the Co6Nb4Ta3 (10-11) surface in R-3m (film thickness 8.4 Å) was studied in HISS, where its theoretical band gap equals 0.00 eV.
the F6Pb2Sr (001) surface in Immm (film thickness 12.4 Å) was studied in DFT-HSE06, where its theoretical band gap equals 5.49 eV.
Within DFT-HSE06, the (100) surface of TiSiSb in P4/nmm (10.8 Å film) is found to have a theoretical band gap of 0.00 eV.
Within HISS+SOC, the La2O6PtZn (11-20) surface in R-3 (film thickness 5.7 Å) is found to have a theoretical band gap of 2.84 eV.
Within DFT-HSE06, the IrLa3Pt (001) surface in C2/m (film thickness 9.4 Å) is found to have a theoretical band gap of 0.00 eV.
Within DFT-HSE06, a sheet of CaMnCl4 in P2/m (1 layer) is found to have a theoretical band gap of 5.14 eV.
Within DFT-HSE06, Al4GaInP2Sb4 in Cm is found to have a theoretical band gap of 1.37 eV.
The (001) surface of Ba7Sb4O in C2/m (9.7 Å film) was studied in DFT-HSE06, where its theoretical band gap equals 1.57 eV.
Within HSE12, Al5AsNP3 in Imm2 is found to have a theoretical band gap of 2.14 eV.
FeO6Sr2Ta in P2_1/c was studied in DFT-PBEsol (remark: not the ground state; doubtful: the gap is so narrow that the bands may be crossed or inverted), where its theoretical band gap equals 0.07 eV. In the lab, FeO6Sr2Ta (alloy, Pnma) shows a band gap of 2.08 eV (nanostructure, diffuse reflectance).
Within TPSSh, AlH6K2Li in Fm-3m is found to have a theoretical band gap of 3.67 eV.
Within rev-vdW-DF2, a (100) film of LaIrAl3 (about 9 Å thick, with Ga for the outermost Al) is found to have a theoretical band gap of 0.00 eV.
The (11-20) surface of CaMgAu2 in R-3m (4.7 Å film) was studied in DFT-HSE06, where its theoretical band gap equals 0.00 eV.
Within HSEsol, Hf3SnTe4 in I4mm is found to have a theoretical band gap of 0.25 eV.
the γ-MoNi3 (001) surface (film thickness 8.8 Å) was studied in DFT-HSE06, where its theoretical band gap equals 0.00 eV.
The (001) surface of Na2ThAg2Se4 in C2/m (20.8 Å film) was studied in HISS, where its theoretical band gap equals 2.37 eV.
Within DFT-HSE06, KLiO in Cmce is found to have a theoretical band gap of 4.00 eV.
Within DFT-PBEsol, the KSbZn (11-20) surface in P-6m2 (film thickness 6.7 Å) is found to have a theoretical band gap of 0.73 eV.
the Ag2S6Sc2Sn (010) surface in C2/m (film thickness 11.2 Å) was studied in HSEsol, where its theoretical band gap equals 1.81 eV.
Within r2SCAN+rVV10, the InMgPt2 (100) surface in I4/mmm (film thickness 8.3 Å) is found to have a theoretical band gap of 0.00 eV.
A (10-11) film of LaZn2As2 (about 10 Å thick (on the ordered crystal's own axes), with Mg for the outermost Zn) was studied in DFT-HSE06, where its theoretical band gap equals 0.00 eV.
the CaLa2Te3 (10-10) surface in P-3m1 (film thickness 11.7 Å) was studied in DFT-HSE06, where its theoretical band gap equals 0.00 eV.
Sr2PbO4-type cadmium orthostannate was studied in HISS, where its theoretical band gap equals 3.04 eV.
Within DFT-HSE06, the tin sesquiselenide (010) surface in Pnma (film thickness 4.0 Å) is found to have a theoretical band gap of 2.81 eV.
the ordered InP0.5As0.5 (010) surface in Cm (film thickness 8.5 Å) was studied in HSE12, where its theoretical band gap equals 1.94 eV.
Within DFT-HSE06, a (11-20) thin film of AlSr (thickness ~9 Å, Ga replacing the outermost Al atoms) is found to have a theoretical band gap of 0.00 eV.
Within DFT-HSE06, the (100) surface of YZrAs in I4/mmm (4.0 Å film) is found to have a theoretical band gap of 0.00 eV.
ordered Sn0.25Ge0.625Si0.125 in P1 was studied in DFT-r2SCAN, where its theoretical band gap equals 0.00 eV.
Within MGGAC, Rb2TeSeS4 in P1 is found to have a theoretical band gap of 2.00 eV.
Within DFT-HSE06, the CdHg2S2Se (010) surface in Cmc2_1 (film thickness 10.9 Å) is found to have a theoretical band gap of 1.49 eV.
Within DFT-r2SCAN, the GeIrTi (010) surface in Pnma (film thickness 5.9 Å) is found to have a theoretical band gap of 0.00 eV. When bulk GeIrTi (Pnma) is measured, the band gap is 0 eV (a metal, no gap).
Al2Bi2Hf3Pt4Zr in C2 was studied in DFT-HSE06, where its theoretical band gap equals 1.18 eV.